| Crystal | Space group | Case | expt. | Functional | Remark | Result |
|---|---|---|---|---|---|---|
| ScIrGa$_2$ | Cmcm | uniaxially strained by -1.5% along [010] | - | r2SCAN | - | V/N 16.6 Å3/atom |
| GaAsO4 | I-4 | - | GaAsO4 (P3121): volume 13.61 Å³/atom (173 K, diffraction) | BLYP | - | V/N 17.2 Å3/atom |
| TlPF$_6$ (thallium hexafluorophosphate) | R$\bar{3}$m | biaxial ε$_∥$ = -0.8%, (0001) plane | unstrained TlPF6 (phase not stated): density 4.6 g/cm³ (298 K) | r2SCAN | - | lattice parameter c 7.438 Å; crystal density 4.983 g cm⁻³; average nearest-neighbor distance 1.784 Å; distance from Tl to its farthest first-shell neighbor 3.076 Å; lattice strain perpendicular to the (0001) planes 0.454 % |
| Ni$_3$InSn$_2$ | R32 | - | - | PBEsol | - | electronic DOS in a window of about ±0.4 eV centered on the Fermi energy 0.512 states/eV per atom; largest normal-mode wavenumber at the simulation cell's Brillouin-zone center 248.4 cm^-1 |
| CsRb$_3$Tl$_2$Ag$_2$Te$_4$ | Pm | - | - | OFR2 | - | V/N 37.4 Å3/atom |
| AlB$_2$P$_3$ | P3m1 | pressure: 7.5 GPa | - | PBEsol | - | a 3.281 Å; lattice parameter c 17.19 Å; crystal density 2.933 g cm⁻³; average nearest-neighbor distance 1.999 Å; minimum distance from B to its nearest neighbors 1.934 Å; distance from B to its farthest first-shell neighbor 1.994 Å |
| Ti$_2$Cr | Cmcm | pressure: 8 GPa | - | AM05 | - | electronic DOS in a window of about ±0.2 eV centered on the Fermi energy 1.375 states/eV per atom |
| Ag2B2SeTe3 | C2 | - | - | r2SCAN | - | lowest q = 0 optical phonon frequency ν$_{opt}$ (minus sign if imaginary) 29.09 cm^-1; direction-averaged optical dielectric constant 9.799; directionally averaged long-wavelength refractive index 3.130 |
| CsNa$_2$LaBr$_6$ | R3 | - | - | PBEsol | doubtful | directional harmonic mean hole mass ⟨1/m$_h$*⟩⁻¹ 2.074 m_e |
| tetragonal germanium phosphide | I4mm | - | - | r2SCAN | - | basal-plane ρλ 7.961 10⁻¹⁶ Ω m²; ρ$_{0λ}$ along c 66.61 10⁻¹⁶ Ω m² |
| La$_2$GaAl | R3m | - | - | r2SCAN+D3(BJ) | - | C13 26.28 GPa; C33 44.45 GPa; C44 15.37 GPa; Poisson's ratio (Voigt–Reuss–Hill average) 0.287; v$_L$ (polycrystal) 3.018 km/s; isotropic aggregate V$_S$ 1.650 km/s |
| Fr2ZnF5 | P4/mmm | +2% uniaxial strain along [110] | - | PBEsol | - | V/N 22.4 Å3/atom |
| K2MgGeSe2S2 | C2 | - | - | r2SCAN | - | average electron effective mass 0.66 m_e |
| Cd4ZnSe2Te3 | R3m | - | - | vdW-DF | - | formation energy -0.51 eV/atom |
| CsGaTe$_2$ | C2/c | - | - | DD-r2SCANH | - | calculated band gap E$_g$ 2.82 eV |
| Hf$_2$TiTe$_6$ | P$\bar{3}$m1 | - | - | vdW-DF-cx | - | V/N 27.8 Å3/atom |